At the r²SCAN level, WMoO6 in Cmm2 (-1.5% uniaxial strain along [001]) shows a maximum first-shell bond length around molybdenum of 1.777 Å and an average Poisson strain of 0.589 %.
At the MACE-MPA-0 (machine-learned potential) level, SiGe in Ama2 (+1% uniaxial strain along [010]) shows an atomic volume of 21.8 Å3/atom.
According to r²SCAN, cubic BAs in F-43m has a Poisson's ratio (Voigt–Reuss–Hill average) of 0.136, an empirically predicted hardness H<sub>V</sub> of 20.75 GPa, a longitudinal acoustic velocity (polycrystalline average) of 7.927 km s⁻¹, a transverse sound velocity v<sub>t</sub> of the polycrystalline aggregate of 5.144 km s⁻¹ and an elastic Debye temperature θ<sub>D</sub> of 702.0 K. Experiment gives BAs (F-43m) a Poisson's ratio of 0.22 (cubic), a microindentation hardness of 19 GPa (sphalerite, approximate value) and a Debye temperature of 800 K (zincblende).
According to PBEsol, CoNiCu<sub>2</sub> in R-3m has a cell parameter a of 2.469 Å, a unit-cell edge length c of 24.61 Å, a ρ<sub>calc</sub> of 9.385 g cm⁻³ and a mean nearest-neighbour distance of 2.469 Å.
At the PW91 level, ω-tungsten diboride (remark: doubtful: it includes the strain energy of another functional's geometry) shows a formation enthalpy of -0.32 eV atom⁻¹.
According to LDA, a sheet of SnPbSSe has a cell parameter a of 4.154 Å, a mean nearest-neighbour distance of 2.645 Å, a distance between the outermost atomic planes of 2.747 Å, a shortest center-to-vertex distance in the Sn coordination polyhedron of 2.557 Å and a maximum first-shell bond length around tin of 2.557 Å.
At the PET-MAD-S 1.6 (machine-learned potential) level, Ga<sub>2</sub>TiO<sub>5</sub> in C2/c (uniaxially strained by -0.8% along [010]) shows an atomic volume of 10.1 Å3/atom.
At the PBE level, rutile GeO2 in P42/mnm shows an atomic volume of 9.7 Å3/atom. Experiment gives GeO2 (P42/mnm) a volume of 9.26 Å³/atom (diffraction).
At the PBE+D3(BJ) level, NbSSe in R3m (on the lattice of MoSSe) shows a mean nearest-neighbour distance of 2.478 Å and a mean bond length between the Nb site and its 6 nearest neighbours of 2.502 Å.
At the PBEsol level, MnFePd<sub>3</sub>Ni<sub>3</sub> in Amm2 shows a magnetic moment of 1.19 μB per atom.
At the PBE+D3(BJ) level, ordered Ti<sub>0.75</sub>Zr<sub>0.25</sub>Se<sub>1.5</sub>Te<sub>0.5</sub> in Pm shows a formation enthalpy of -1.06 eV atom⁻¹.
According to revTPSS, an atomically thin sheet of molybdenum disulfide (MoS<sub>2</sub>) (in-plane ε<sub>xx</sub> = ε<sub>yy</sub> = +4.5%) has a VBM depth below vacuum of 5.75 eV.
At the PBE+D3(BJ) level, LiScBr4 in Cmmm shows a calculated smallest direct gap of 2.066 eV.
According to PET-MAD-S 1.6+D3(BJ) (machine-learned potential), ordered Ga<sub>0.5</sub>Al<sub>0.5</sub>N in R-3m (at the lattice parameters of ScAlN<sub>2</sub>) (remark: without LO-TO splitting) has a highest Γ-point phonon frequency of 643 1/cm.
According to r²SCAN, NaMn<sub>4</sub>AgO<sub>8</sub> in Pc has a maximum atom-resolved spin moment of 3.760 μB.
According to MACE-MPA-0+D3(BJ) (machine-learned potential), InGa4P3As2 in R3m (+2% biaxial strain in the (10-10) plane) has an atomic volume of 22.9 Å3/atom.